| Formula | Space group | Case | Functional | Remark | Result | experimental value |
|---|---|---|---|---|---|---|
| monoclinic Ba2Ag2SnSe4S | Cm | - | PBEsol | - | V/N 26 Å³/atom | - |
| L12 CoPt3 | - | UUDD spin arrangement | AM05 | - | magnetic moment 0.0 μB/atom | Co0.25Pt0.75 (Pm-3m): saturation moment per atom = 0.61 μB |
| LiO | Cmce | - | QSGW | - | calculated E_gap 8.2 eV | LiO (P63/mmc): optical gap = 3.0 eV (powder, 295 K, UV/Vis diffuse reflectance) |
| tetragonal WSi | P4/nmm | - | r2SCAN | - | unit cell dimension a 3.170 angstrom; unit cell dimension c 5.581 angstrom; density 12.55 g/cm³; mean distance to the closest neighbouring atom 2.568 angstrom | - |
| orthorhombic Sc5PAs4 | Immm | - | PBEsol | - | formation energy -1.4 eV atom⁻¹ | - |
| rhombohedral Au3Cu2 | R-3m | - | SevenNet-l3i5 (machine-learned potential) | without LO-TO splitting | highest optical phonon frequency at Γ 203 cm^-1 | - |
| Sr2Pd3ZnGa4 | P-4m2 | on the lattice of Sr2Au3ZnGa4 | PBEsol | - | near-Fermi-level density of states (DOS, window half-width ≈ 0.2 eV) 0.549 states/eV per atom; VRH shear modulus G 17.78 GPa; modulus of elasticity (Hill average) 48.75 GPa; stiffness matrix element C11 97.21 GPa; stiffness matrix element C12 32.05 GPa; stiffness matrix element C13 56.00 GPa | - |
| rhombohedral Ga2Al5P4As3 | R3m | ε_biax = +0.5% in the (10-10) plane | PBEsol | doubtful | electron effective mass m* 0.34 mₑ | - |
| monoclinic Co3GaAl2In | C2/m | ε_biax = -4.5% in the (001) plane | PBEsol | - | magnetic moment 0.1 μB/atom | - |
| LiFeBr2I2 | C2 | -1.5% biaxial strain in the (001) plane | r2SCAN | - | electron effective mass m* 4.53 mₑ | - |
| orthorhombic PdNiCuSn | Pmmm | - | HSE06 | - | V/N 14 Å³/atom | - |
| hexagonal NaPuCO5 | P6_3/mmc | ε_biax = +3.6% in the (11-20) plane | MVS | - | magnetic moment 0.4 μB/atom | - |